Computed values

Experiment gives InSb (F-43m) a formation enthalpy of -34.1 kJ/mol (298 K, tin solution calorimetry). Within r2SCAN+rVV10, wurtzite InSb (space group No. 186) is found to have a formation enthalpy of -0.19 eV/atom. Within HSE06, thallium aluminum fluoride (Tl2AlF5) (space group No. 127) is found to have a calculated lowest direct bandgap of 5.06 eV.